Computed values

Measurements on SrY2O4 (Pnma) find a longitudinal speed of sound of 6.175 km/s (polycrystal, 99% dense, ultrasonic pulse-echo), a transverse speed of sound of 3.479 km/s (polycrystal, 99% dense, ultrasonic pulse-echo) and a Debye temperature of 471 K (polycrystal, 99% dense, from elastic constants, from ultrasonic speeds of sound). We ran PBEsol on SrY2O4 in Fd-3m and found that its maximum phonon frequency at Γ (simulation cell) is 553.9 cm-1, its Poisson's ratio (Hill) is 0.342, its vL (polycrystal) is 5.992 km/s, its polycrystalline transverse sound velocity is 2.934 km/s and its Debye temperature derived from elastic moduli is 386.4 K.
We ran PET-OMat-S (machine-learned potential) on CdInPd3Si in R3m, #160 and found that its maximum phonon frequency at Γ (simulation cell) is 371.3 cm-1.
When PbSeS in Ima2 is calculated with LDA, the maximum phonon frequency at Γ (simulation cell) is 376.1 cm-1.
We ran PBEsol on Ca2SbN3 in C2/c, #15 and found that its maximum phonon frequency at Γ (simulation cell) is 644.2 cm-1.
When BeCd3Te3Se in R3m, #160 is calculated with HSE06, the maximum phonon frequency at Γ (simulation cell) is 410.1 cm-1 and the mixing enthalpy with respect to P-43m BeCd3Se4 and P-43m BeCd3Te4 is 12.78 meV/atom.
We ran PBEsol on antifluorite Na2Se in Fm-3m and found that its maximum phonon frequency at Γ (simulation cell) is 181.0 cm-1.
When SrCuSb in P63/mmc is calculated with r2SCAN, the maximum phonon frequency at Γ (simulation cell) is 184.1 cm-1.
We ran LDA on As5P3 in P1 (remark: doubtful: it relaxed to a cell whose proportions differ from the given one's by over 8%) and found that its maximum phonon frequency at Γ (simulation cell) is 346.6 cm-1.
We ran r2SCAN on ordered Cs0.5K0.5SbO2 in C2, #5 and found that its maximum phonon frequency at Γ (simulation cell) is 622.5 cm-1 and its mixing enthalpy with respect to C2/c CsSbO2 and C2/c KSbO2 is 21.21 meV/atom.
We ran PET-OMat-S (machine-learned potential) on Ca3NbVO8 in Cm, #8 and found that its maximum phonon frequency at Γ (simulation cell) is 880.6 cm-1.
When BaAuAgSn2 in F222, #22 is calculated with PET-OMat-S (machine-learned potential), the maximum phonon frequency at Γ (simulation cell) is 153.7 cm-1.
We ran r²SCAN+D3(BJ) on As2SSe2 in C2/m, #12 and found that its maximum phonon frequency at Γ (simulation cell) is 269.5 cm-1.
We ran r2SCAN on ordered Ga2Se2.5S0.5 in Cm, #8 and found that its maximum phonon frequency at Γ (simulation cell) is 347.2 cm-1 and its mixing enthalpy with respect to Cm Ga2S3 and Cm Ga2Se3 is 5.032 meV/atom.
When CsBrF2 in C2/m, #12 is calculated with PBEsol, the maximum phonon frequency at Γ (simulation cell) is 453.5 cm-1.
We ran PET-OMAD-S (machine-learned potential) on Ag2Te in P212121, #19 and found that its maximum phonon frequency at Γ (simulation cell) is 167.7 cm-1.
When HfGe2N4 in I-42d, #122 is calculated with r2SCAN, the maximum phonon frequency at Γ (simulation cell) is 820.0 cm-1.